Calculated properties

When AgAlGeSe<sub>3</sub>S [P1, triclinic] is calculated with DFT-r2SCAN, the energy of formation is -0.60 eV/atom. We ran r2SCAN+D3(BJ) on InGaZnO<sub>4</sub> [R3m, rhombohedral] (-4.5% uniaxial strain along [11-20]) and found that its volume is 11.4 Å³/atom. When FeSi [Pm-3m, cubic] is calculated with RPA@r2SCAN, the energy of formation is -0.28 eV/atom. Measurements on FeSi (P213) find a formation enthalpy of -0.408 eV/atom (298.15 K). We ran DD-r2SCANH on defect chalcopyrite MnGa<sub>2</sub>S<sub>4</sub> (+3% biaxial strain in the (001) plane) and found that its largest spin moment on one atom is 4.531 μB. When InAl5P4Sb2 [P3m1] is calculated with PBEsol+D3(BJ), the density of states within about 0.4 eV of the Fermi level is 0.110 states/eV per atom. We ran DFT (LDA) on CuO [F-43m] (-2.4% uniaxial strain along [110]) and found that its lowest optical phonon at the zone centre (negative if imaginary) is 377.5 cm⁻¹. When TaNi<sub>3</sub> [Pm-3n, cubic] is calculated with HISS, the volume is 12.0 Å³/atom. Experiment gives TaNi3 (Pmmn) a volume of 12.34 Å³/atom (diffraction). When Zr3Sb2 [R-3m] is calculated with DFT (LDA), the energy of formation is -0.54 eV/atom. We ran DFT-PBEsol on Ga<sub>5</sub>P<sub>2</sub>As<sub>3</sub> [I-4m2, tetragonal] and found that its energy of formation is -0.35 eV/atom. When Zr<sub>4</sub>Cu<sub>3</sub>PdAl<sub>4</sub> [P2/m, monoclinic] is calculated with optB88-vdW (remark: doubtful: it includes the strain energy of another functional's geometry), the energy of formation is -0.48 eV/atom. We ran DFT-r2SCAN on Cs<sub>2</sub>CaMnBr<sub>6</sub> [P-3m1, trigonal] and found that its energy of formation is -2.04 eV/atom. When InS [R-3m, rhombohedral] is calculated with HSE06+D3, the lattice constant a is 3.873 Å, the lattice constant c is 25.02 Å, the density is 4.502 g/cm³, the mean distance to the nearest neighbour is 2.516 Å, the shortest distance from S to its first shell of neighbours is 2.516 Å and the longest distance from S to its first shell of neighbours is 2.516 Å. When InS (orthorhombic, Pnnm) is measured, the density is 5.2 g/cm³ (298 K). When Pt<sub>3</sub>Pd<sub>3</sub>Ge<sub>2</sub>Si [P-6, hexagonal] is calculated with DFT-r2SCAN, the energy of formation is -0.57 eV/atom. When Ba2Ca2Au4As3P [Cm] is calculated with DFT-r2SCAN, the lattice constant a is 18.67 Å, the lattice constant b is 4.456 Å, the lattice constant c is 7.722 Å, the density is 7.936 g/cm³, the mean distance to the nearest neighbour is 2.795 Å and the β of the conventional cell is 114.4 °. When HfPt<sub>2</sub>S<sub>2</sub>Se<sub>4</sub> [Cm, monoclinic] is calculated with PET-OMAD-S+D3(BJ) (machine-learned potential) (remark: doubtful: it relaxed to a cell whose proportions differ from the given one's by over 8%), the shear modulus (Hill average) is 26.34 GPa, the Young's modulus (Hill average) is 68.15 GPa and the Poisson's ratio (Hill average) is 0.294. We ran DFT-HSE06 on ScGe<sub>2</sub>SbSe<sub>4</sub>S [Cm, monoclinic] and found that its energy of formation is -0.67 eV/atom. We ran optB88-vdW on Na2GeMoN4 [I-4] and found that its hole mass (harmonic mean over directions) is 1.886 m_e. When SrCaCo<sub>4</sub>Ge<sub>4</sub> [Cmmm, orthorhombic] is calculated with DFT-PBEsol (remark: without LO-TO splitting), the top optical phonon is 302 cm-1. We ran DFT-HSE06 on NbV2Al3 [C2/m] and found that its computed band gap is 0.00 eV. When Al<sub>2</sub>BiSbO<sub>8</sub> [Immm, orthorhombic] is calculated with vdW-DF-C09, the lowest optical phonon at the zone centre (negative if imaginary) is 45.95 cm⁻¹. When Mg4Zn4S7Se [P3m1] is calculated with r2SCAN+SOC, the energy of formation is -1.28 eV/atom. We ran DFT-r2SCAN on Ba<sub>2</sub>FeInO<sub>6</sub> [Fm-3m, cubic] (remark: not the ground state; doubtful: two programs disagree under PBEsol) and found that its largest spin moment on one atom is 2.548 μB. When Al<sub>4</sub>As<sub>2</sub>PSb [I-4, tetragonal] is calculated with DFT-HSE06, the computed smallest direct gap is 1.748 eV. When La<sub>2</sub>SbO<sub>2</sub> [I4/mmm, tetragonal] is calculated with DFT-PBEsol (remark: without LO-TO splitting), the top optical phonon is 443 cm-1. When Au2HgGeTe4 [I-42m] (+1% uniaxial strain along [100], other dimensions held) is calculated with DFT-HSE06, the energy relative to the unstrained cell is 0.637 meV/atom and the uniaxial stress, positive in tension is 0.648 GPa. When Li2BaCaSb2 [P-3m1] is calculated with PET-OMat-S (machine-learned potential), the volume is 28.2 Å³/atom. When tetragonal intermetallic Ti₃TaMoAl [#139] is calculated with DFT-PBEsol, the volume is 16.1 Å³/atom. When Ga<sub>2</sub>AlNP<sub>2</sub> [Imm2, orthorhombic] is calculated with PET-OMat-S (machine-learned potential), the shear modulus (Hill average) is 60.55 GPa, the Young's modulus (Hill average) is 150.4 GPa, the Poisson's ratio (Hill average) is 0.242, the Vickers hardness (empirical estimate) is 9.144 GPa, the longitudinal speed of sound in a polycrystal is 6.741 km/s and the transverse speed of sound in a polycrystal is 3.931 km/s. When W2NbSb [P42/mmc] is calculated with SCAN, the density of states within about 0.2 eV of the Fermi level is 0.511 states/eV per atom. When TiGe<sub>3</sub>C<sub>4</sub> [P3m1, trigonal] is calculated with DFT-r2SCAN, the lowest optical phonon at the zone centre (negative if imaginary) is 103.8 cm⁻¹, the lattice thermal conductivity across the c axis at 300 K is 142.1 W/(m K) and the mean lattice thermal conductivity at 300 K with a single isotope of each element is 242.0 W/(m K). When Pb<sub>2</sub>GeSn [Pmm2, orthorhombic] is calculated with DFT (LDA) (remark: without LO-TO splitting), the top optical phonon is 201 cm-1. We ran rVV10 on Ge3S3SeTe2 [P31m] and found that its energy of formation is -0.08 eV/atom.